Simulation summary

rutile VO2 (space group P42/mnm), (100) surface, 4.6 Å film
functional: PBEsol
mean density of states in a window of roughly ±0.2 eV centred on EF: 0.416 states/eV per atom
spin polarization P close to the Fermi level: 99.71 %
maximum site-projected spin moment: 1.028 μB

Cd8Te3Se5 (space group Cm)
functional: bond-order (force field)
formation energy referenced to the P63mc phases of CdTe and CdSe: 5.724 meV per atom

Sn2Ge6SeS7 (space group No. 8)
functional: rev-vdW-DF2
me*: 0.24 m_0

B2PSb (space group P3m1), (11-20) surface, 3.5 Å film
functional: r2SCAN
remark: doubtful: it includes the strain energy of another functional's geometry
specific surface energy: 0.74 J m⁻²

GeSiO4 (space group P-421m)
functional: PBEsol
ΔHf: -2.23 eV/atom

HfZrAl6 (space group No. 63)
functional: PBE
remark: doubtful: it relaxed to a cell whose proportions differ from the given one's by over 8%
mean density of states in a window of roughly ±0.4 eV centred on EF: 0.263 states/eV per atom
formation energy referenced to the I4/mmm phases of ZrAl3 and HfAl3: 0.135 meV per atom

Co2Al5 (space group No. 12)
functional: LDA
ΔHf: -0.38 eV/atom
lab value: Co2Al5 (ε, P63/mmc): formation enthalpy = -294 kJ/mol

manganese aluminum boride MAB phase (space group No. 65)
functional: PBEsol
mean density of states in a window of roughly ±0.4 eV centred on EF: 0.580 states/eV per atom
spin polarization P close to the Fermi level: 15.67 %
maximum site-projected spin moment: 0.330 μB
lab value: ordered moment = 0.71 μB (for Mn, 1.6 K, neutron powder diffraction)

CrB-type nickel monoboride, Ag_Ni, sublattice concentration 1/12
functional: r2SCAN
mean density of states in a window of roughly ±0.4 eV centred on EF: 0.318 states/eV per atom

In4N3P (space group No. 215), P_i^×, periodic cell with 32 atoms
functional: r2SCAN
maximum displacement of a host atom from its unrelaxed position: 1.160 Å

HfTi3N4 (space group No. 12), O_N (next to 2 Hf and 4 Ti), 6.25% O doping
functional: PBEsol
unit cell dimension a: 10.03 Å
length of lattice vector b: 3.035 Å
c: 5.279 Å
average distance from the dopant site to its 6 nearest neighbors: 2.237 Å
relative change in mean atomic volume: 0.220 %

chalcopyrite CuGaS2 (space group I-42d), (110) surface, 5.7 Å film
functional: PBE
E_vac − E_CBM: 4.47 eV

PbSbS2Br (1 0 0) surface (space group No. 12), 13.7 Å thin film
functional: PBE0@PBE
calculated E_gap: 2.39 eV

Fe (space group I4/mmm)
functional: r2SCAN
mean density of states in a window of roughly ±0.4 eV centred on EF: 1.068 states/eV per atom
maximum site-projected spin moment: 2.415 μB
lab value: Fe (fcc, Fm-3m): ordered moment = 0.7 μB (for Fe, metastable fcc phase)

RhSn (space group P213), (001) surface, 7.7 Å film
functional: r2SCAN
mean nearest-neighbour distance: 2.648 Å
extent of the slab's atomic coordinates along the surface normal: 6.102 Å
minimum distance between any two atoms: 2.622 Å

SnPb3TeSSe2, sheet
functional: WC
calculated E_gap: 1.06 eV

Sc2Ga2SiO8 (space group No. 12)
functional: SevenNet-0 (machine-learned potential)
ΔHf: -2.57 eV/atom

CoCu (space group No. 59)
functional: MEAM (force field)
average volume per atom: 11.7 A^3/atom

Be2YTaSi2 (11-20) surface (space group No. 164), 3.7 Å thin film
functional: PBEsol
work function φ: 4.25 eV

MnFe2Ni3 (space group Pmmm), (110) surface, 8.1 Å film
functional: r2SCAN
work function φ: 4.78 eV

WRuP2 (space group Pmn21), (010) surface, 11.6 Å film
functional: PBEsol
work function φ: 4.85 eV

CuGaAsBr (11-20) surface (space group No. 160), 6.1 Å thin film
functional: PET-MAD-S 1.6 (machine-learned potential)
specific surface energy: 0.45 J m⁻²

Mo2S3Se (space group C2/m), sheet, 2 layers
functional: GLLB-SC
remark: doubtful
me*: 0.64 m_0

TiPd2Ag (1 0 0) surface (space group No. 59), 9.2 Å thin film
functional: PBE
mean density of states in a window of roughly ±0.2 eV centred on EF: 0.684 states/eV per atom